Computed values

At the GAM level, AuAgIn3Sn in Pmm2 (at 1.5 GPa) shows a computed band gap of 0.00 eV.
At the PBEsol level, WMoO6 in R3m (+2% uniaxial strain along [0001]) shows a volume of 14.1 A^3/atom.
According to HSE06, Sc2In2S in R-3m (remark: without LO-TO splitting) has a highest phonon wavenumber at q = 0 (without LO–TO splitting) of 365 cm-1.
According to HSE06, Cs2NaTaTe2Se2 in C2 has a computed band gap of 2.43 eV.
According to LDA, NbTa2W3 in P-3m1 has a N(E) within ~0.2 eV of EF of 0.743 states/eV per atom.
At the r2SCAN level, Ta3MoSiP3 in Amm2 shows a volume of 15.6 A^3/atom.
According to r2SCAN, Rb2SiH6 in Fm-3m has a Poisson's ratio νH in the Hill approximation of 0.266, a polycrystalline P-wave velocity of 3.624 km s⁻¹, a vt (polycrystal) of 2.046 km s⁻¹ and an elastic Debye temperature θD of 276.1 K.
At the r2SCAN level, kesterite Cu2ZnGeS4 in I-4 (-1.5% biaxial strain in the (110) plane) shows a strain energy of 4.169 meV/atom and an average in-plane stress (σxx + σyy)/2 (tensile > 0) of -2.427 GPa.
At the HSE06+D3 level, C2H6Zn in P2_1/c shows a length of lattice vector b of 6.826 Å, a ρ of 1.768 g cm⁻³, an average distance from each atom to its closest neighbor of 1.187 Å, an interaxial angle β in the conventional cell of 119.4 degrees, a minimum distance from Zn to its nearest neighbors of 1.936 Å and a distance from Zn to its farthest first-shell neighbor of 1.936 Å. Experimentally, it has b = 7.497 Å (single crystal, 150 K, single-crystal X-ray diffraction, on the paper's own axes).
At the SCAN level, Hf2TiS3Se3 in P3m1 shows a reciprocal of the direction-averaged inverse hole effective mass of 0.223 m_0.
At the PET-OMAD-S+D3(BJ) (machine-learned potential) level, GaAl2P3 in P3m1 (+1% uniaxial strain along [0001]) shows a strain energy of 0.873 meV/atom and a uniaxial stress (tension positive) of 1.412 GPa.
At the MACE-MPA-0+D3(BJ) (machine-learned potential) level, GaAlB2N4 in Amm2 shows a volume of 8.2 A^3/atom.
According to HSE06, Hg2MgZn3S6 in Cm has an a of 19.71 Å, a length of lattice vector b of 3.973 Å, a lattice parameter c of 6.891 Å, a ρ of 5.043 g cm⁻³, an average distance from each atom to its closest neighbor of 2.400 Å and an interaxial angle β in the conventional cell of 96.72 degrees.
At the r2SCAN level, TiO2-II in Pbcn shows a volume of 10.2 A^3/atom. In experiments on TiO2 (P42/mnm), the volume is 10.41 Å³/atom (diffraction).
According to HSE06, W2AlGaS8 in Cm has a highest Γ-point phonon frequency of the simulation cell of 476.1 cm-1 and a ΔH_mix relative to WAlS4 (C2/m) and WGaS4 (C2/m) of 0.226 meV/atom.
According to HSE06, Sn2Ge3SSe4 in R3m has a volume of 24.6 A^3/atom.
At the LDA (VWN) level, CV2 in P-3m1 shows a N(E) within ~0.4 eV of EF of 0.651 states/eV per atom.
According to MACE-MPA-0 (machine-learned potential), AlNbO4 in I-4m2 has a highest Γ-point phonon frequency of the simulation cell of 882.0 cm-1.
According to AM05+U, AgCuScAlS4 in I-4 has an electron band mass of 1.42 m_0.
At the DD-RSH-CAM level, RbKPtF6 in P312 shows a computed minimum direct band gap of 10.38 eV.
At the WC level, CuAlSe2 in P4_2/m (+2.25% biaxial strain in the (001) plane) shows a volume of 25.9 A^3/atom. As measured, unstrained CuAlSe2 (I-42d) has a volume of 21.54 Å³/atom (diffraction).
At the RPA@r²SCAN level, Sc3SnO in Pm-3m shows a heat of formation of -1.57 eV per atom.
According to PBEsol, Ge5Si in P3m1 (+1.6% uniaxial strain along [0001]) has a strain energy of 2.596 meV/atom and a uniaxial stress (tension positive) of 2.331 GPa.
According to rVV10, Na2PtIBr5 in P1 (remark: doubtful) has a reciprocal of the direction-averaged inverse hole effective mass of 1.012 m_0.
According to PBEsol, K2SeI4 in I4/mmm has a heat of formation of -1.01 eV per atom.
According to PBEsol, roquesite (CuInS2) (+3% biaxial strain in the (001) plane) has a strain energy of 7.974 meV/atom and an average in-plane stress (σxx + σyy)/2 (tensile > 0) of 2.035 GPa.
At the MS1 level, Rb2TiBr6 in Fm-3m shows a heat of formation of -1.66 eV per atom. Measurements on Rb2TiBr6 (Fm-3m) find a formation enthalpy of -1517 kJ/mol.
According to r2SCAN, TiTa2NbC2 in Pm has a N(E) within ~0.2 eV of EF of 0.587 states/eV per atom, a Drude plasma energy ħω_p averaged over directions of 3.549 eV and a (ρλ)_avg over directions of 13.80 10⁻¹⁶ Ω m².
According to HISS, Sr2Mg3O5 in Immm (+1.6% uniaxial strain along [001], other dimensions held) has a computed minimum direct band gap of 4.199 eV, a strain energy of 2.463 meV/atom and a uniaxial stress (tension positive) of 3.788 GPa.
According to r2SCAN, InFeB2O6 in R-3 (-1% uniaxial strain along [11-20]) (remark: not the ground state) has a lowest zone-center optical phonon frequency (negative if imaginary) of 176.5 cm-1.
At the HSE06 level, RbSnSb in R3m shows a computed minimum direct band gap of 0.704 eV.
At the r²SCAN+rVV10 level, TeSnO4 in P2_13 shows an electron band mass of 1.04 m_0.